When SrO2 (space group Cmcm, orthorhombic) is calculated with BEEF-vdW, the cell volume per atom is 18.0 Å³ per atom. Experimentally, SrO2 (I4/mmm) has a volume of 13.76 Å³/atom (diffraction).
We ran DFT-HSE06 on Mg4S2SeTe (space group Cm, monoclinic) and found that its cell volume per atom is 26.1 Å³ per atom.
When Zn3MoO6 (space group R3, rhombohedral) (+1% biaxial strain in the (0001) plane) is calculated with PET-MAD-S 1.6 (machine-learned potential), the cell volume per atom is 11.0 Å³ per atom.
When Pt2CuAu (space group I4/mmm, tetragonal) is calculated with DFT-PBEsol, the cell volume per atom is 14.7 Å³ per atom.
When CsRbS (space group P42/mmc, tetragonal) is calculated with PET-OMAD-S (machine-learned potential), the cell volume per atom is 40.4 Å³ per atom.
When Na3TaO4 (space group C2/m) is calculated with r2SCAN+D3(BJ)-ATM, the cell volume per atom is 11.6 Å³ per atom.
When La6As2PSb3 (space group C2/m, monoclinic) is calculated with rev-vdW-DF2, the cell volume per atom is 31.8 Å³ per atom.
We ran DFT-PBEsol on CsY2TlTe4 (space group P-6m2, hexagonal) and found that its cell volume per atom is 35.3 Å³ per atom.
When TaIr2Cu (space group I4/mmm, tetragonal) is calculated with DFT-r2SCAN, the cell volume per atom is 14.4 Å³ per atom.
We ran HSEsol on In4N2PAs (space group I-4, tetragonal) (+3% biaxial strain in the (001) plane) and found that its cell volume per atom is 20.2 Å³ per atom.
When NaLi5H4At2 (space group C222) is calculated with optB86b-vdW, the cell volume per atom is 16.0 Å³ per atom.
We ran DFT-r2SCAN on Ga2Al2N3Sb (space group C2) and found that its cell volume per atom is 14.3 Å³ per atom.
When ScAuCo4 (space group F-43m, cubic) is calculated with HISS, the cell volume per atom is 14.3 Å³ per atom.
When Ir2InPb (space group P4/mmm, tetragonal) is calculated with AM05, the cell volume per atom is 17.6 Å³ per atom.
When Ti2V3Cu (space group R-3m, rhombohedral) is calculated with HSE12, the cell volume per atom is 14.1 Å³ per atom.
When B4NAs3 (space group Amm2, orthorhombic) is calculated with HSE03, the cell volume per atom is 11.6 Å³ per atom.
When ZrIrCu (space group Cmcm, orthorhombic) is calculated with DFT-r2SCAN, the cell volume per atom is 16.4 Å³ per atom.
We ran DFT-PBEsol on TaW5Li4 (space group Cmmm, orthorhombic) and found that its cell volume per atom is 15.7 Å³ per atom.
When ScGa2AlN4 (space group P-42m, tetragonal) (-1.6% biaxial strain in the (100) plane) is calculated with DFT-r2SCAN, the cell volume per atom is 11.8 Å³ per atom.
We ran r2SCAN+rVV10 on PtPdGeSi (space group Pmn21) and found that its cell volume per atom is 15.5 Å³ per atom.
We ran DFT-HSE06 on Ca2La2Ru (space group P4/mmm, tetragonal) and found that its cell volume per atom is 35.7 Å³ per atom.
When ZnPb3S3Se (space group R3m, rhombohedral) is calculated with DFT-HSE06, the cell volume per atom is 24.4 Å³ per atom.
When ScYN2 (space group Pmmn, orthorhombic) is calculated with DFT-PBEsol, the cell volume per atom is 12.7 Å³ per atom.
We ran DFT-PBEsol on CaIn2TiO6 (space group R3, rhombohedral) and found that its cell volume per atom is 12.4 Å³ per atom.
When Si6CSn2Ge3 (space group C2, monoclinic) (+1.6% biaxial strain in the (001) plane) is calculated with SevenNet-0 (machine-learned potential), the cell volume per atom is 21.2 Å³ per atom.
When MgCuP (space group P4/nmm, tetragonal) is calculated with DFT-r2SCAN, the cell volume per atom is 14.9 Å³ per atom.
We ran mBEEF on Au2HgSiSe2Te2 (space group Fmm2) and found that its cell volume per atom is 27.9 Å³ per atom.
When MgCdZn3S5 (space group R3m, rhombohedral) (+1% biaxial strain in the (0001) plane) is calculated with DFT-r2SCAN, the cell volume per atom is 21.5 Å³ per atom.
When ScLaPt2Al2 (space group P-3m1, trigonal) (at 8 GPa) is calculated with DFT-HSE06, the cell volume per atom is 18.8 Å³ per atom.
When HfNb3Si2C6 (space group P3m1, trigonal) is calculated with optB88-vdW, the cell volume per atom is 13.3 Å³ per atom.
When CdZn2S2Se (space group I-4m2, tetragonal) (at 3 GPa) is calculated with DFT-r2SCAN, the cell volume per atom is 21.6 Å³ per atom.
We ran DFT (LDA) on NiAs-type AlAs (+2% uniaxial strain along [0001]) and found that its cell volume per atom is 17.8 Å³ per atom. Measurements on unstrained AlAs (F-43m) find a volume of 22.67 Å³/atom (diffraction).